DFT results

Formula & Space group & Case & Theory & Remark & Result & expt. \\
\hline
CuGaSiO4 & #9 & ε_biax = +3% in the (001) plane & optB88-vdW & - & hole effective mass (harmonic mean over directions) 2.883 mₑ & - \\
tetragonal Sn$_3$Ge & P$\bar{4}$m2, tetragonal & under biaxial strain of -2.4% in the (001) plane, other dimensions fixed & PET-OMAD-S (machine-learned potential) & - & frequency of the lowest Γ-point optical mode (negative values denote imaginary frequencies) 33.06 cm^-1 & - \\
rutile GeO$_2$ & P4$_2$/mnm, tetragonal & TiO2 (rutile) type input geometry & rigid-ion Morse (force field) & - & volume per atom 9.4 Å³ per atom & volume 9.21 Å³/atom (diffraction) \\
Sc6YN7 & R-3m & - & PET-OMAD-S (machine-learned potential) & - & E$_f$ -2.05 eV/atom & - \\
layered perovskite Sr$_2$TiO$_4$ & - & biaxially strained by -2% in the (110) plane & LAK & - & volume per atom 13.6 Å³ per atom & unstrained Sr2TiO4 (I4/mmm): volume 13.58 Å³/atom (diffraction) \\
La2O3 & P6/mmm & started as P-62m & RPBE+D3 & - & calculated electronic band gap 1.61 eV & La2O3 (P-3m1): band gap 6.0 eV \\
tetragonal Ga$_2$AsSb & P$\bar{4}$m2, tetragonal & in the unit cell of In$_2$AsSb & MACE-MPA-0 (machine-learned potential) & - & frequency of the lowest Γ-point optical mode (negative values denote imaginary frequencies) 78.32 cm^-1 & - \\
orthorhombic HfZr$_2$Ti$_2$N$_5$ & Immm, orthorhombic & biaxially strained by +0.5% in the (001) plane & GGA-PBEsol & - & lattice parameter along the a axis 3.136 Å; cell parameter along the b axis 4.447 Å; c-axis lattice parameter 15.60 Å; ρ$_{calc}$ 8.043 g/cc; nearest-neighbor distance averaged over all atoms 2.188 Å; distance from hafnium to the closest atom in its first coordination shell 2.189 Å & - \\
WSeS & - & 2D form & GGA-PBE & doubtful & ionization energy 5.06 eV & - \\
CsCl-type SiRu & Pm-3m & -1.6% biaxial strain in the (001) plane & AM05 & - & calculated electronic band gap 0.00 eV & unstrained SiRu (P213): band gap 0.31 eV (activated resistivity) \\
hexagonal PdIrGe & P6$_3$/mmc, hexagonal & under 16 GPa & GGA-PBEsol & - & (V − V$_0$)/V$_0$ -5.707 % & - \\
anti-Ruddlesden–Popper Ca$_4$Bi$_2$O & - & +3% [001] uniaxial strain & GGA-PBEsol & - & lattice parameter along the a axis 4.671 Å; c-axis lattice parameter 16.85 Å; ρ$_{calc}$ 5.366 g/cc; nearest-neighbor distance averaged over all atoms 2.733 Å; distance from bismuth to the closest atom in its first coordination shell 3.296 Å; longest Bi bond length in the first coordination shell 3.328 Å & unstrained Ca4Bi2O (I4/mmm): a = 4.719 Å \\